Calculated properties

double perovskite Ba2NiMoO6 (Fm-3m, no. 225) by DFT-PBE → net magnetization 0.00 Bohr magnetons per atom
LiVF4 (I41md) by r²SCAN+rVV10 → calculated V(dE_g/dV) 0.20 eV, bandgap shift per unit pressure -2.5 meV per GPa, calculated direct-gap volume deformation potential aV -0.07 eV, increase in the magnetic moments when the cell volume grows by 1% 0.03 %
K3CrO4 (C2, no. 5) by r²SCAN+U → highest magnetic moment on any atom 0.77 μ_B, magnetisation μ0M 0.08 T, energetic preference for ferromagnetism over the lowest-lying alternative ordering 0.0 meV per magnetic atom
CsAgF3 (Pm-3m, no. 221) by r²SCAN+rVV10 → volume 16.9 Å3/atom; vs observed: CsAgF3 (I4/mcm): volume 17.94 Å³/atom (diffraction)
ThMnNi4 (Cmmm, no. 65), double counting: fixed, kelvin: 600 by PBEsol+DMFT at 600 K with a fixed double counting → minimum of the magnetic-ion character at the VBM and at the CBM (DMFT, 0 if gapless or if the gap is set by a wide band) 0.0 %
Ti5Se8 (P-3m1, no. 164) by DFT-PBEsol → highest magnetic moment on any atom 0.28 μ_B, magnetisation μ0M 0.03 T, modulus of the electron spin polarization P(EF) 24 %, energetic preference for ferromagnetism over the lowest-lying alternative ordering 10 meV per magnetic atom
C15 ScIr2 (Fd-3m) by DFT-PBE → net magnetization 0.00 Bohr magnetons per atom
Na2CuNiO4(010) surface (P-1, no. 2) by learned potential, on a structure that it relaxed and DFT didn't → adsorption energy of atomic hydrogen with the structure optimized and evaluated by a machine-learning potential -1.97 eV
RaIn2Po4 (Fddd) by DFT-r2SCAN → volume 43.7 Å3/atom
RhBe3 (P63/mmc, no. 194), spin-paired calculation by DFT-r2SCAN → shear modulus 45 GPa, Young's modulus (Y) 123 GPa
Ba2TiO4 (I4/mmm) by DFT-r2SCAN → formation energy per atom -3.28 eV per atom; vs observed: Ba2TiO4 (P21/c): formation enthalpy -2243 kJ/mol
Mn3CoB4 (Pm, no. 6) by DFT-PBE → highest magnetic moment on any atom 1.80 μ_B, magnetisation μ0M 1.04 T, modulus of the electron spin polarization P(EF) 35 %, energetic preference for ferromagnetism over the lowest-lying alternative ordering 45 meV per magnetic atom
KYbO2 (I-42d) by DFT-r2SCAN → calculated band gap Eg 0.75 eV
NaSi2O4(OH) (P1, no. 1) by DFT-r2SCAN → volume 13.1 Å3/atom
YFe2Co2 (I4/mmm) by DFT-PBE → D_calc 7.00 g/cm^3, energy relative to competing phases 46 meV atom⁻¹, atomisation energy per atom 4.89 eV per atom, DOS at EF 0.70 per eV per atom
Na4Cu3Cr6Se12 (P2/m, no. 10) by r²SCAN+rVV10 → volume 19.1 Å3/atom
ZrNbP (Pnma, no. 62) by DFT-r2SCAN → formation energy per atom -1.20 eV per atom
Cs3MgH5 (I4/mcm, no. 140) by DFT-PBE → D_calc 3.12 g/cm^3, energy relative to competing phases -4 meV atom⁻¹, atomisation energy per atom 1.88 eV per atom
Ti2Cr3Si (P63/mmc, no. 194) by DFT-r2SCAN → shear modulus 74 GPa, Young's modulus (Y) 197 GPa
Sc3AlO6 (Ia-3, no. 206) by r²SCANh → volume 11.0 Å3/atom
Cs2RbCl3 (P-3m1, no. 164) by r²SCAN+rVV10 → volume 39.2 Å3/atom
BiMnO4 (I41/amd, no. 141) by DFT-r2SCAN → calculated band gap Eg 1.06 eV
Cs2ZrF6 (P-3m1, no. 164) by DFT-HSE06 → formation energy per atom -3.57 eV per atom
Li4Mn5O11 (P-1, no. 2) by r²SCAN+U → volume 9.4 Å3/atom